GGA-PBE gives Co3Ni2Si10 (C2/m) (-1% uniaxial strain along [001]) an atomic volume of 13 Å3/atom.
GW (G0W0 from PBEsol) gives InAl2P2As (Imm2) a calculated bandgap energy of 1.8 eV.
GGA-PBEsol gives marcasite-type iron diselenide a lowest optical phonon frequency at Γ (imaginary shown as negative) of 149.5 cm-1.
r²SCAN predicts that niobium monohydride (No. 139) has a density of states within about 0.2 eV of the Fermi energy of 0.408 states/eV per atom and a mean Fermi velocity ⟨vF⟩ of 5.681 10⁵ m/s.
GGA-PBE predicts that ordered BaZr0.5Hf0.5O3 (No. 225) has a D_calc of 7.122 g/cm^3, an average nearest-neighbor distance ⟨dNN⟩ of 2.274 angstrom, a lattice constant a of 8.421 angstrom and a mean distance d_avg of the 6 nearest atoms from the Hf site of 2.095 angstrom.
PBE+U predicts that CaTlVO4 (No. 19) has an atomic volume of 16 Å3/atom.
MACE-MPA-0 (machine-learned potential) predicts that V3Cu3Sn2 (No. 187) has an elastic stiffness c44 of 41.46 GPa.
PBE+rVV10L gives Mn2BiCl (No. 187) a calculated bandgap energy of 0.2 eV.
PBE+D3(BJ) predicts that copper monoiodide (No. 156) (biaxially strained by +1% in the (0001) plane) has an atomic volume of 26 Å3/atom. Experimentally, unstrained CuI (F-43m) has a volume of 27.74 Å³/atom (diffraction).
SevenNet-0 (machine-learned potential) predicts that Ti3C2 (No. 194) (under an applied pressure of 8 GPa) has an atomic volume of 12 Å3/atom.
RPBE gives beta-BaCu2S2 (-1% axial strain in the [100] direction) an atomic volume of 20 Å3/atom. When unstrained BaCu2S2 (Pnma) is measured, the volume is 19.51 Å³/atom (diffraction).
PBE+D3(BJ) gives SbB5N6 (No. 38) an atomic volume of 11 Å3/atom.
GGA-PBEsol predicts that a free-standing 2D crystal of cadmium diiodide (strained +4% along both in-plane axes) has an average nearest-neighbor distance ⟨dNN⟩ of 3.011 angstrom, a vertical distance between the top and bottom atoms of 3.257 angstrom, a smallest first-neighbour distance of cadmium of 3.011 angstrom and a maximum first-shell bond length around cadmium of 3.011 angstrom.
MACE-MPA-0 (machine-learned potential) gives Ba3SnTa2O9 (No. 164) (remark: without LO-TO splitting) an ω_max(Γ) of 754 cm-1.
LAK predicts that CaPbZr2O6 (No. 38) has a calculated direct band gap of 4.027 eV.
SevenNet-l3i5 (machine-learned potential) predicts that aluminum orthoniobate (No. 115) (under an applied pressure of 6 GPa) has an atomic volume of 10 Å3/atom.
MACE-MPA-0 (machine-learned potential) gives Fe3Co5 (Pmm2) (+1.5% uniaxial strain along [001]) a strain energy Es of 1.746 meV/atom and a σ_uniaxial (tensile > 0) of 3.269 GPa.
rigid-ion Morse (force field) predicts that ordered Ba0.5Sr0.5ZrO3 (No. 38) (biaxially strained by +1.2% in the (001) plane) (remark: doubtful) has an atomic volume of 15 Å3/atom.
vdW-DF-cx predicts that Cu2NF (P-4m2) has a density of states within about 0.2 eV of the Fermi energy of 0.312 states/eV per atom and a mean Fermi velocity ⟨vF⟩ of 3.560 10⁵ m/s.
PW91 predicts that Nb2HfN3 (No. 71) (under an applied pressure of 3 GPa) has a density of states within about 0.2 eV of the Fermi energy of 0.317 states/eV per atom.
GGA-PBE gives tungstia (No. 63) ([100] axis strained by -3%, remaining dimensions unchanged) (remark: doubtful) a calculated bandgap energy of 1.4 eV. When WO3 (P21/c) is measured, the band gap is 2.6 eV (n-type).
MACE-MPA-0 (machine-learned potential) predicts that ordered Cs0.5Na0.5I (No. 164) has a G_Hill of 5.17 GPa, an isotropic Young's modulus in the Voigt–Reuss–Hill (VRH) scheme of 13.41 GPa, an elastic stiffness c11 of 16.88 GPa, an elastic stiffness c12 of 7.38 GPa, an elastic stiffness c13 of 6.58 GPa and an elastic stiffness c33 of 24.72 GPa.
MS2 predicts that Ir3HgN (No. 221) (remark: doubtful: it includes the strain energy of another functional's geometry) has a ΔHf of 0.8 eV per atom.
GW (G0W0 from PBE) predicts that rock salt lead monotelluride (No. 225) (+1.2% axial strain in the [001] direction) has a calculated bandgap energy of 1.1 eV. In experiments on unstrained PbTe (rock salt, Fm-3m), the band gap is 0.19 eV (4 K, earlier experiment).
GGA-PBE predicts that LuScSi2O7 (No. 5) (remark: doubtful: it includes the strain energy of another functional's geometry) has a ΔHf of -3.2 eV per atom.
PET-OMat-S (machine-learned potential) predicts that RuCo2NiSi8 (No. 160) (biaxially strained by +1.5% in the (0001) plane) has a strain energy Es of 3.205 meV/atom and an average in-plane stress (σxx + σyy)/2 (tensile > 0) of 2.619 GPa.
LDA gives Ge2InScTe5 (P3m1) a density of states within about 0.2 eV of the Fermi energy of 0.438 states/eV per atom.
r²SCAN gives LaIr3GeSi (No. 194) a density of states within about 0.4 eV of the Fermi energy of 0.274 states/eV per atom.
GGA-PBEsol predicts that ordered In0.5Al0.5Sb (No. 115) (biaxially strained by -0.75% in the (001) plane) has a strain energy Es of 0.983 meV/atom and an average in-plane stress (σxx + σyy)/2 (tensile > 0) of -0.537 GPa.
PET-OMAD-S (machine-learned potential) predicts that cubic Laves phase yttrium dialuminide has a G_Hill of 55.85 GPa, an isotropic Young's modulus in the Voigt–Reuss–Hill (VRH) scheme of 134.0 GPa, an elastic stiffness c11 of 156.0 GPa, an elastic stiffness c12 of 33.66 GPa, an elastic stiffness c44 of 52.57 GPa and a Poisson's ratio (Voigt–Reuss–Hill average) of 0.200. Measurements on it find a C11 of 171 GPa.
GGA-PBE predicts that Sr3Ti2SnO9 (No. 123) (-1.2% axial strain in the [100] direction) (remark: doubtful) has a directionally averaged hole effective mass (harmonic mean) of 1.184 m_0.
HSE06@PBE gives SiC (P63mc) (+0.5% biaxial strain in the (0001) plane) a calculated direct band gap of 4.133 eV. In experiments on unstrained SiC (cubic, F-43m), the smallest direct gap is 6.0 eV (300 K).